Simulation summary

With r2SCAN+rVV10, we obtain for RbSb (space group P212121) an E_f of -0.57 eV/atom. When it is measured, the formation enthalpy is -100 kJ/mol, or -0.5182 eV/atom (298.15 K, National Bureau of Standards selected value).

Calculations on CrB-type HfPt with r2SCAN meta-GGA yield an E_f of -1.22 eV/atom. Experiment gives HfPt (Cmcm) a formation enthalpy of -1.171 eV/atom (experimental value quoted from Gachon et al.).

Calculations on AlB2-type terbium diboride with revPBE+D3 yield an E_f of -0.62 eV/atom.

With DFT-LDA, we obtain for MnGa₄ (space group Im-3m, #229) an E_f of -0.19 eV/atom.